Calculated properties

rev-vdW-DF2 gives B1 HfN a mean atomic volume of 12 Å^3/atom. Experimentally, HfN (Fm-3m) has a volume of 11.53 Å³/atom (diffraction).
hybrid DFT (HSE06) predicts that BaSrHf2S6 in P-6m2 has a calculated E$_{gap}$ of 0.8 eV.
DFT (PBEsol) gives InGa5N3Sb3 in Cm a calculated E$_{gap}$ of 0.0 eV.
PET-OMAD-S+D3(BJ) (machine-learned potential) gives ZnGeN$_2$ in R3m, No. 160 (at 3 GPa) a mean atomic volume of 11 Å^3/atom. In the lab, ZnGeN2 (Pna21) at ambient pressure shows a volume of 11.40 Å³/atom (diffraction).
GW (G0W0 from PBE) predicts that antifluorite K$_2$Te (+5.4% shear strain between [001] and [110]) has a calculated lowest direct band-gap energy E$_{dir}$ of 3.614 eV.
PBE+U gives lithium manganese aluminum oxide (Li$_4$Mn$_3$AlO$_8$) in C2, No. 5 a net magnetization of 0.2 μB/atom.
DFT (PBE) gives RbAu3Se2 in P-3m1 (-0.75% uniaxial strain along [0001]) a ⟨ε$_⊥$⟩ of 0.234 %.
PET-OMat-S (machine-learned potential) predicts that NbW$_2$Mo intermetallic in P4mm, No. 99 has a bulk modulus of 252 GPa.
DFT-LDA predicts that a 2D sheet of magnesium tin sulfide (MgSnS$_2$) (+4% uniaxial strain along a shortest lattice vector, other dimensions held) has a hole effective mass (harmonic mean over directions) of 1.091 m_e, a ΔE vs. the undeformed cell of 9.306 meV per atom and a uniaxial stress as force per unit width (positive for tension) of 2.143 N/m.
DFT (PBEsol) predicts that β-NaS in P6$_3$/mmc, No. 194 (+1.5% biaxial strain in the (11-20) plane) has an out-of-plane strain ε$_⊥$ for the (11-20) orientation of -0.937 %.
PET-OMat-S+D3(BJ) (machine-learned potential) predicts that wurtzite ZnS (remark: without LO-TO splitting) has a highest-frequency Γ mode without LO–TO splitting of 336 cm-1. Experimentally, ZnS (F-43m) has a highest zone-centre phonon of 277.5 cm⁻¹ (16 K, Raman scattering).
DFT (PBEsol) gives AlGa3Sb3As in Cm a Debye temperature (elastic) of 272.6 K.